| Formula | Symmetry | Case | Theory | Volume per atom [Å3/atom] | experiment |
|---|---|---|---|---|---|
| wurtzite AlN | - | under uniaxial strain of +1.6% in the [0001] direction | GGA-PBE | 10.8 | unstrained AlN (P63mc): volume 10.43 Å³/atom (diffraction) |
| SnSi4C3Ge2 | R3m, rhombohedral | under 8 GPa pressure | GFN1-xTB (tight binding) | 14.9 | - |
| RuPdNiSi6 (ruthenium palladium nickel silicide) | P3m1, trigonal | - | PET-OMat-S (machine-learned potential) | 14.9 | - |
| Ti3SnO8 (titanium tin oxide) | Immm, orthorhombic | - | r2SCAN+D3(BJ) | 10.8 | - |
| SnSiGe2 | C2/m, monoclinic | - | PET-OMat-S (machine-learned potential) | 25.7 | - |
| face-centered cubic Au | - | - | GGA-PBEsol | 17.0 | volume 16.88 Å³/atom (293 K, diffraction) |
| Li6NbAsO8 | P2 | - | GGA-PBEsol | 8.9 | - |
| FeB4 | Pnnm | +3% biaxial strain in the (010) plane | GGA-PBEsol | 7.4 | unstrained FeB4 (Pnnm): volume 7.28 Å³/atom (diffraction) |
| HfTaSSe3 | P3m1, trigonal | - | PBE+D3(BJ) | 21.9 | - |
| CuRh2N2Cl2 | R3m, rhombohedral | biaxial ε_∥ = +1.5%, (11-20) plane | GGA-PBEsol | 13.9 | - |
| RbCuO (rubidium copper oxide) | I4/mmm, tetragonal | relaxed from I4/m | r²SCAN | 21.9 | volume 22.04 Å³/atom (diffraction) |
| CuInW2O8 (copper indium tungsten oxide) | C2/c, monoclinic | biaxial ε_∥ = -0.5%, (001) plane | PET-OMAD-S (machine-learned potential) | 11.5 | unstrained CuInW2O8 (C2/c): volume 11.68 Å³/atom (diffraction) |